Experiment gives unstrained CaF2 (Fm-3m) a volume of 13.59 Å³/atom (diffraction). r2SCAN predicts that calcium fluoride (CaF2) in No. 136 (+1.2% biaxial strain in the (001) plane) has a cell volume per atom of 16 Å^3/atom.